* NbPtAg3Pd [P1]: SevenNet-0 (machine-learned potential) energy of formation -0.15 eV/atom
* rock-salt InSb [Fm-3m], at 1 GPa: HSE06 volume 27.4 Å³/atom; vs experiment: InSb (F-43m) at ambient pressure: volume = 33.85 Å³/atom (diffraction)
* SiAs2O7 [P63/m]: PBEsol hole mass (harmonic mean over directions) 2.890 m_e
* monoclinic Cr₃Hf₂Ta₃C₈ [P2/m, monoclinic], +4.5% axial strain along [001] at fixed cross-section: HSE06 density of states within about 0.4 eV of the Fermi level 0.180 states/eV per atom, spin polarisation near the Fermi level 32.18 %, largest spin moment on one atom 2.521 μB